{"compound": "MoSTe", "space_group": "R3m, rhombohedral", "method": "PET-OMAD-S+D3(BJ) (machine-learned potential)", "lowest q = 0 optical phonon frequency ν_opt (minus sign if imaginary) [cm⁻¹]": 196.8}
{"compound": "Bi2Sb2Se3Te3", "system": "ultrathin sheet, -1.6% biaxial strain in its plane", "method": "PBE", "mean nearest-neighbor separation [Å]": 2.887, "out-of-plane distance between the outermost atoms [Å]": 7.803, "minimum first-shell coordination distance d_min of Sb [Å]": 2.686, "longest Sb bond length in the first coordination shell [Å]": 3.353}
{"compound": "GeO8Ti3", "space_group": "Cm, monoclinic", "system": "-3% biaxial strain in the (100) plane", "method": "PBEsol", "mean in-plane stress σ∥ (positive = tensile) [GPa]": -8.535}
{"compound": "PbGeC2", "space_group": "P-4m2", "system": "on the lattice of PbSiC2", "method": "LDA", "lowest q = 0 optical phonon frequency ν_opt (minus sign if imaginary) [cm⁻¹]": 135.1}
{"compound": "VSn3S7Se", "space_group": "P3m1", "method": "PBEsol", "remark": "doubtful: it includes the strain energy of another functional's geometry", "formation energy per atom [eV atom⁻¹]": -0.4}
{"compound": "Te", "space_group": "Pm-3m, cubic", "method": "PET-OMat-S (machine-learned potential)", "longitudinal acoustic velocity (polycrystalline average) [km s⁻¹]": 3.066, "transverse sound velocity vt of the polycrystalline aggregate [km s⁻¹]": 1.423, "Debye temperature ΘD from the average sound velocity [K]": 148.9, "experiment": "Te (P3121): Debye temperature = 153 K (low temperature limit); Te (P3221): transverse speed of sound = 1.41 km/s (polycrystal, 98% dense, ultrasonic pulse-echo); Te (hexagonal, P3121): longitudinal speed of sound = 2610 m/s (293 K)"}
{"compound": "AgCl2K", "space_group": "P-3m1, trigonal", "method": "PET-OMat-S (machine-learned potential)", "lowest q = 0 optical phonon frequency ν_opt (minus sign if imaginary) [cm⁻¹]": 47.81}
{"compound": "C3Nb2SiTa2", "space_group": "R3m, rhombohedral", "method": "MACE-MPA-0 (machine-learned potential)", "compression modulus [GPa]": 237}
{"compound": "Ag6BiO8Sb", "space_group": "P2, monoclinic", "method": "LDA", "remark": "doubtful: it includes the strain energy of another functional's geometry", "formation energy per atom [eV atom⁻¹]": -0.7}
{"compound": "cubic BaFeO3", "space_group": "Pm-3m, cubic", "system": "+1% biaxial strain in the (001) plane, other dimensions held", "method": "r2SCAN", "magnetization M [μB per atom]": 0.8, "experiment": "unstrained BaFeO3 (cubic perovskite, Pm-3m): saturation moment per atom = 0.7 μB (powder, in a saturating field, magnetisation)"}
{"compound": "Cu3S2Se2V", "space_group": "Cmm2, orthorhombic", "system": "-1.2% biaxial strain in the (010) plane", "method": "r2SCAN", "length of lattice vector a [Å]": 7.526, "b-axis length [Å]": 7.960, "unit-cell parameter c [Å]": 5.410, "ρ_calc [g/cm³]": 4.751, "mean nearest-neighbor separation [Å]": 2.263, "minimum first-shell coordination distance d_min of Se [Å]": 2.343}
{"compound": "W5Ge3", "space_group": "I4/mcm", "method": "PBEsol", "remark": "doubtful: the average over energy may be far from the value at the Fermi level itself, and can even change the other way", "DOS within ~0.4 eV of EF [states/eV per atom]": 0.624}
{"compound": "CdGe2Te3", "space_group": "P-3m1, trigonal", "method": "SevenNet-l3i5 (machine-learned potential)", "formation energy per atom [eV atom⁻¹]": -0.1}
{"compound": "ordered W0.5Mo0.5S2", "space_group": "Pmma, orthorhombic", "system": "at 2 GPa", "method": "optB88-vdW", "computed band gap Eg [eV]": 0.6, "experiment": "W0.5Mo0.5S2 (alloy, P63/mmc) at ambient pressure: band gap = 1.4 eV (photoluminescence at ambient conditions)"}
{"compound": "AsCdGeN", "space_group": "P3m1, trigonal", "system": "at 1 GPa", "method": "PBE", "cell volume per atom [A^3/atom]": 20}
{"compound": "In2NiO4", "space_group": "I4/mmm, tetragonal", "system": "on the lattice of NiY2O4", "method": "r2SCAN", "magnetization M [μB per atom]": 0.2}
{"compound": "Cu", "space_group": "Fm-3m", "system": "+2% uniaxial strain along [111]", "method": "PBE+rVV10L", "electronic density of states at the Fermi level N(EF) [states/eV per atom]": 0.305, "Fermi-surface average of vF [10⁵ m/s]": 10.88, "strain energy [meV per atom]": 2.682, "uniaxial stress σ (positive in tension) [GPa]": 3.598}
{"compound": "Ga2N3Y", "space_group": "P-3m1, trigonal", "system": "on the lattice of YSc2N3", "method": "r2SCAN+rVV10", "conduction-band effective mass [m_0]": 0.28}
{"compound": "wurtzite AlN", "method": "revPBE", "remark": "doubtful: it includes the strain energy of another functional's geometry", "formation energy per atom [eV atom⁻¹]": -1.3, "experiment": "formation enthalpy = -76.5 kcal/mol (298 K)"}
{"compound": "ordered AgCl0.5Br0.5", "space_group": "P4/mmm, tetragonal", "method": "PET-MAD-S 1.6 (machine-learned potential)", "ΔE vs. R-3m order [meV per atom]": 4.025}
{"compound": "fluorite-type PtAl2", "space_group": "Fm-3m", "method": "PBEsol", "length of lattice vector a [Å]": 5.896, "ρ_calc [g/cm³]": 8.069, "mean nearest-neighbor separation [Å]": 2.553, "experiment": "a = 5.923 Å (polycrystal, XRD), density = 7.963 g/cm³ (X-ray)"}
{"compound": "MoS2", "system": "ultrathin sheet", "method": "PBEsol", "E_vac − E_VBM [eV]": 5.9}
{"compound": "Bi3Ge2SbTe8", "system": "ultrathin sheet, -3% biaxial strain in its plane", "method": "PBEsol", "strain energy [meV per atom]": 14.78, "average in-plane stress σ2D (+ tensile, − compressive) [N/m]": -3.606}
{"compound": "As2In4PSb", "space_group": "I-42m, tetragonal", "method": "PBEsol", "elastic tensor component C44 [GPa]": 34.60, "polycrystalline Poisson's ratio ν (Hill average)": 0.294, "empirically estimated Vickers hardness [GPa]": 3.907, "longitudinal acoustic velocity (polycrystalline average) [km s⁻¹]": 4.033, "transverse sound velocity vt of the polycrystalline aggregate [km s⁻¹]": 2.176, "Debye temperature ΘD from the average sound velocity [K]": 235.6}